| crystal | symmetry | system | theory | remark | result | measured |
|---|---|---|---|---|---|---|
| monoclinic Ag1 La1 Se4 Sr2 | P2/m | - | PET-OMat-S (machine-learned potential) | - | Hill-averaged shear modulus G_H 19.33 GPa; E_Hill 50.77 GPa; Poisson's ratio (Hill) 0.314; polycrystalline longitudinal sound velocity 3.682 km s⁻¹; transverse sound velocity v_t of the polycrystalline aggregate 1.919 km s⁻¹; Debye temperature from elastic wave velocities 207.6 K | - |
| cubic Cr1 Cu1 Ta2 | Fm-3m | - | r2SCAN | - | average DOS within approximately ±0.2 eV of the Fermi level 0.771 states/eV per atom; mean magnitude of the group velocity on the Fermi surface 3.135 10⁵ m/s | - |
| monoclinic As2 Na1 O7 Y1 | C2 | ε = +2% along [100], all other strain components zero | PBEsol | - | energy relative to the unstrained structure 2.002 meV atom⁻¹; longitudinal stress in uniaxial tension (+) or compression (−) 2.203 GPa | - |
| monoclinic barium carbonate | - | - | PET-OMAD-S (machine-learned potential) | - | Hill-averaged shear modulus G_H 22.25 GPa; E_Hill 58.22 GPa; Poisson's ratio (Hill) 0.308; polycrystalline longitudinal sound velocity 4.357 km s⁻¹; transverse sound velocity v_t of the polycrystalline aggregate 2.293 km s⁻¹; Debye temperature from elastic wave velocities 306.2 K | - |
| AuPd | Pmmn | - | vdW-DF3-opt1 | - | average volume per atom 16.0 A^3/atom | - |
| AgGaSnSe4 | I-4 | - | PBEsol | doubtful | total (electronic + ionic) dielectric constant 12.7 | - |
| hexagonal Cd2 Co1 Sn1 | P63/mmc | - | MACE-MPA-0 (machine-learned potential) | - | lowest zone-centre optic mode frequency (negative when imaginary) 63.38 cm^-1 | - |
| tetragonal Al2 Nb1 Rh3 | P4/mmm | - | LDA | - | average DOS within approximately ±0.2 eV of the Fermi level 0.352 states/eV per atom | - |
| Sc3InN4 | C2/m | - | HSE06 | - | theoretical E_g 2.04 eV | - |
| triclinic La2 S3 Se2 Te1 Tl3 Y1 | P1 | - | MACE-MPA-0 (machine-learned potential) | - | transverse sound velocity v_t of the polycrystalline aggregate 1.607 km s⁻¹; Debye temperature from elastic wave velocities 169.2 K | - |
| monoclinic Al2 Ga1 In1 N6 Sc2 | Pm | - | HSE06 | - | Ga–neighbour distance averaged over the 6 closest atoms 2.120 Å; Al–neighbour distance averaged over the 6 closest atoms 2.111 Å | - |
| rhombohedral K1 Li2 P1 | R-3m | - | r2SCAN | - | average volume per atom 21.9 A^3/atom | - |
| tetragonal Al3 Mn2 V1 | P4/mmm | - | PBEsol | without LO-TO splitting | highest phonon wavenumber at q = 0 (without LO–TO splitting) 344 cm^-1 | - |
| ilmenite-type magnesium metagermanate | R-3 | ε = -3% along [0001], all other strain components zero | r2SCAN | - | total (electronic + ionic) dielectric constant 9.7 | unstrained MgGeO3 (Pbca): static permittivity = 6.8 (polycrystal, microwave dielectric measurement) |
| monoclinic Ba4 P1 Pd1 | P2/m | - | r2SCAN | - | average volume per atom 49.2 A^3/atom | - |
| trigonal Mo1 N3 Nb1 Zr1 | P3m1 | - | vdW-DF3-opt1 | - | average DOS within approximately ±0.2 eV of the Fermi level 0.518 states/eV per atom | - |